Calculated properties

With PBEsol, we obtain for MgTiPt6 in P4/mmm a theoretical VBM–CBM gap of 0.00 eV. With PBEsol+DMFT, we obtain for Sc2NiAl in P4/mmm a theoretical VBM–CBM gap of 0.00 eV. Calculations on Cu2ZnSnS2Se2 in C2 with HSE06 yield a theoretical VBM–CBM gap of 0.98 eV. Calculations on HfSn2Te6 in P-3m1 (+2% biaxial strain in the (0001) plane) with HSE06+D3(BJ) yield a theoretical VBM–CBM gap of 0.00 eV. Calculations on CsCl-type barium telluride (at 6 GPa) with r²SCAN (remark: doubtful: two programs disagree under PBEsol) yield a theoretical VBM–CBM gap of 0.87 eV. Calculations on PrYO2 in R-3m with HISS yield a theoretical VBM–CBM gap of 0.00 eV. With HSE06, we obtain for Sn2Mg2S3Se in Pmm2 a theoretical VBM–CBM gap of 0.81 eV. With WC, we obtain for NiAu2CuSn2 in Immm (+2.25% uniaxial strain along [001]) a theoretical VBM–CBM gap of 0.00 eV. Calculations on NiPtCu8 in P2/m with PBEsol+SOC yield a theoretical VBM–CBM gap of 0.00 eV. Calculations on Sb2Te5 in C2/m with rev-vdW-DF2 (remark: doubtful: the gap is so narrow that the bands may be crossed or inverted) yield a theoretical VBM–CBM gap of 0.11 eV. With r²SCAN, we obtain for chalcopyrite magnesium silicon arsenide (at 0.5 GPa) a theoretical VBM–CBM gap of 1.51 eV. Experiment gives MgSiAs2 (I-42d) at ambient pressure a band gap of 1.83 eV. Calculations on In3BN2P2 in P-4m2 with HSEsol yield a theoretical VBM–CBM gap of 0.00 eV. With rMS-RPBEl, we obtain for Be2PN3 in Cmc21 (+1.5% uniaxial strain along [001], other dimensions held) a theoretical VBM–CBM gap of 5.20 eV. Calculations on InAl7N5AsP2 in Pm (+2% uniaxial strain along [010], other dimensions held) with PBEsol yield a theoretical VBM–CBM gap of 0.00 eV. Calculations on Cd3SnS4 in P4/mmm with HISS yield a theoretical VBM–CBM gap of 0.00 eV. With HSE06, we obtain for trititanium aluminide in I4/mmm a theoretical VBM–CBM gap of 0.00 eV. Experimentally, Ti3Al (P63/mmc) has a band gap of 0 eV (metallic, no gap). With HSE06, we obtain for CsCdTlCl6 in P312 (+1.5% biaxial strain in the (0001) plane) a theoretical VBM–CBM gap of 3.41 eV. Calculations on Ca2Au2Ag2SiGe3 in C2 with HSE06 yield a theoretical VBM–CBM gap of 0.00 eV. Calculations on IrIn6 in P4/mmm (at 2 GPa) with PBEsol yield a theoretical VBM–CBM gap of 0.00 eV. Calculations on YTi2Al6 in P6/mmm (on the lattice of YSc2Al6) with r²SCAN yield a theoretical VBM–CBM gap of 0.00 eV. Calculations on Mg6ZnO7 in R-3m with PBEsol yield a theoretical VBM–CBM gap of 3.47 eV. Calculations on ordered Si0.75Ge0.25Cl2 in Pm with r²SCAN+D3(BJ) yield a theoretical VBM–CBM gap of 2.13 eV. With DD-r²SCANH, we obtain for ordered In0.2Ga0.8P0.2As0.8 in R3m a theoretical VBM–CBM gap of 0.93 eV. Calculations on tetragonal CdAg2I4 in I-42m with HSE06 yield a theoretical VBM–CBM gap of 2.94 eV.